Formula; Space group; Case; Theory; Remark; Result; expt.
AlGaInP3; No. 20; lattice parameters set to InGaAlAs3 values; r2SCAN; -; "average nearest-neighbour interatomic distance 2.488 Å; ⟨d⟩ from the P site to its 4 NNs 2.519 Å"; -
In3PdIrTi3; No. 174; -; r2SCAN; -; mean density of states in a window of roughly ±0.2 eV centred on E_F 0.688 states/eV per atom; -
Al6As5Sb; No. 21; at p = 1 GPa; r2SCAN; -; "unit cell dimension a 5.738 Å; cell length b 17.19 Å; lattice parameter c 5.737 Å; density 3.864 g/cm3; average nearest-neighbour interatomic distance 2.468 Å; d_min(As–first shell) 2.452 Å"; -
Hg2CdMgS4; No. 6; -; HSE06; -; average volume per atom 25.1 Å³/atom; -
InAlPAs; Pmm2; +0.75% uniaxial strain along [001]; r2SCAN+D3(BJ); -; "strain energy 0.285 meV/atom; axial stress under uniaxial loading (tensile positive) 0.513 GPa"; -
W2Ge; No. 164; -; r2SCAN; -; "mean density of states in a window of roughly ±0.2 eV centred on E_F 0.506 states/eV per atom; avg. Fermi velocity v_F 6.252 10⁵ m/s; unscreened plasma energy averaged over polarisation directions 6.442 eV; ab-plane unscreened plasma frequency 5.449 eV; ħω_p,c 8.070 eV; directionally averaged resistivity–mean free path product 9.193 10⁻¹⁶ Ω m²"; -
Al2Mo5Ru; No. 115; -; SOGGA11; -; average volume per atom 14.9 Å³/atom; -
Mg4TeO3; No. 186; -; mBJ; -; m_h* (harmonic average over directions) 1.244 m_e; -
Zn2Y6Ga3Si; I4mm; on the lattice of Mg2Y6Ga3Si; r2SCAN+SOC; -; computed E_g 0.00 eV; -
Cr3VSeS5; No. 1; -; MACE-MPA-0 (machine-learned potential); not the ground state; heat of formation -0.72 eV/atom; -
MnRb2GeS4; No. 121; -; r2SCAN+rVV10; doubtful; m_h* (harmonic average over directions) 5.436 m_e; -
InAl4AsSb4; R3m; -1.5% uniaxial strain along [11-20]; HSE06; -; computed E_g 0.47 eV; -
BiSbIn2O6; No. 31; -; PBEsol; -; "orientationally averaged electronic relative permittivity ε_r,∞ 6.363; directionally averaged long-wavelength refractive index 2.523"; -
MoSi2-type PdTi2; -; -; PET-OMAD-S (machine-learned potential); -; average volume per atom 15.5 Å³/atom; volume = 16.00 Å³/atom (diffraction)
GaTi; No. 63; -; r2SCAN; -; "density 6.137 g/cm3; average nearest-neighbour interatomic distance 2.588 Å; unit cell dimension a 3.144 Å; cell length b 10.21 Å; lattice parameter c 3.963 Å; minimum Ga–neighbor distance d_min 2.521 Å"; -
VMoP; No. 189; -; vdW-DF; doubtful: it includes the strain energy of another functional's geometry; heat of formation -0.40 eV/atom; -